First-principles data

La3V4Ir4 [I-43m]
functional: PBE
formation energy: -0.4 eV/atom

ZrSSe, two-dimensional crystal
functional: PBE
remark: doubtful
ionization potential: 5.8 eV

AlBi2ScO6 [R3]
functional: PBEsol
direction-averaged hole mass mh (harmonic mean): 1.078 m0

Re4S5Te3 [Pm]
functional: PBE+D3(BJ)
average distance from the Re site to its 6 nearest neighbors: 2.532 Å

V2LiNaO6 [C2/c], (001)-plane biaxial strain: +2%
functional: PET-OMat-S (machine-learned potential)
strain energy per atom: 1.380 meV/atom
⟨σ∥⟩ (tension positive): 0.702 GPa

CoSe [P6_3/mmc], uniaxial ε_[0001] = +1.5%, ε⊥ = 0
functional: PBEsol
calculated bandgap: 0.0 eV

Zn3HgS4 [Pm], (010)-plane biaxial strain: +2%
functional: HSE06@PBE
calculated Eg^dir: 1.947 eV

Ga2InPAs2 [Imm2], (001)-plane biaxial strain: -3%
functional: PBEsol
CBM effective mass: 0.04 m0

BaLa3Sb3S [P-6m2]
functional: PBE
remark: doubtful
CBM effective mass: 4.29 m0

Ga4P3Bi [P-4m2]
functional: SevenNet-l3i5 (machine-learned potential)
formation energy: -0.3 eV/atom

trigonal Se
functional: PBE+D3+SOC
remark: doubtful: it relaxed to a cell whose proportions differ from the given one's by over 8%
cell volume per atom: 26 Å3/atom
measured: volume = 27.10 Å³/atom (diffraction)

Li4Au2InSn [R3m]
functional: revPBE
cell volume per atom: 18 Å3/atom

HfLa2BaO6 [P4/mmm]
functional: PBEsol
cell volume per atom: 17 Å3/atom

NiCo3Si8 [C2/m]
functional: r2SCAN
smallest first-neighbour distance of cobalt: 2.285 Å
longest Co–neighbour distance in the first coordination sphere: 2.313 Å

MoVSSeTe2 [P3m1], at p = 0.5 GPa
functional: PBE+D3(BJ)
calculated bandgap: 0.0 eV

FeB2 [Pnma]
functional: r2SCAN
length of lattice vector a: 4.792 Å
length of lattice vector b: 4.782 Å
c-axis length: 3.715 Å
mass per unit volume: 6.043 g/cm^3
mean nearest-neighbour distance: 1.828 Å
smallest first-neighbour distance of boron: 1.733 Å

MgNiO2 [C2/m], -0.75% biaxial strain in the (001) plane
functional: PBE
remark: doubtful
net spin moment: 0.2 μB per atom

Co8Nb2TaTi [R3m], (0001)-plane biaxial strain: -1.5%
functional: r2SCAN
εzz (z normal to the (0001) plane): 1.078 %

rock-salt ScN, uniaxially strained by -3.6% along [110]
functional: RPBE
calculated bandgap: 0.0 eV
measured: unstrained ScN (Fm-3m): band gap = 0.9 eV

WS2, two-dimensional crystal, in the WSe2 lattice
functional: rev-vdW-DF2
lowest optical-branch frequency at the BZ center (negative for an imaginary mode): 277.5 1/cm

V3WO8 [Pmmm], +4.5% shear deformation between [010] and [001]
functional: PBE
net spin moment: 0.3 μB per atom

AuPtBa2As2 [P-6m2], (11-20)-plane biaxial strain: +0.75%
functional: PBE
DOS within ~0.2 eV of EF: 0.344 states/eV per atom
strain energy per atom: 0.830 meV/atom
⟨σ∥⟩ (tension positive): 0.640 GPa

TiZrN2 [R-3m]
functional: PBEsol
DOS within ~0.2 eV of EF: 0.387 states/eV per atom
avg. Fermi velocity vF: 6.879 10⁵ m/s
ΔE (vs. C2/m phase): -10.43 meV/atom

Ba2AuSbSe4 [Pmmm]
functional: LAK
remark: doubtful: it includes the strain energy of another functional's geometry
formation energy: -1.0 eV/atom

Si2GeO6 [C222]
functional: PBEsol
length of lattice vector a: 5.143 Å
length of lattice vector b: 9.047 Å
c-axis length: 5.670 Å
mass per unit volume: 2.830 g/cm^3
mean nearest-neighbour distance: 1.630 Å

NbTaY2O8 [C2], (010)-plane biaxial strain: +2.4%
functional: PBEsol
calculated bandgap: 3.6 eV

TiCs2Cl6 [Fm-3m], +1.5% shear deformation between [110] and [001]
functional: PBEsol
mean nearest-neighbour distance: 2.617 Å
smallest first-neighbour distance of chlorine: 2.340 Å
longest Cl–neighbour distance in the first coordination sphere: 2.340 Å

cubic double perovskite MoMnSr2O6
functional: r2SCAN
cell volume per atom: 12 Å3/atom
measured: MoMnSr2O6 (P21/c): volume = 12.81 Å³/atom (diffraction)

Cr2CN [P4/mmm], at p = 8 GPa
functional: r2SCAN
calculated bandgap: 0.0 eV

gamma-InSe, uniaxially strained by +2% along [11-20]
functional: HSE06@PBE
calculated Eg^dir: 0.656 eV
measured: unstrained InSe (rhombohedral, R3m): smallest direct gap = 1.35 eV

Ga2In2P2SbAs [P1]
functional: r2SCAN
remark: doubtful: the gap is so narrow that the bands may be inverted
CBM effective mass: 0.06 m0

MnPdSb [I-4m2]
functional: WC
remark: not the ground state
net spin moment: 0.0 μB per atom
measured: MnPdSb (C1b, F-43m): saturation moment per atom = 1.32 μB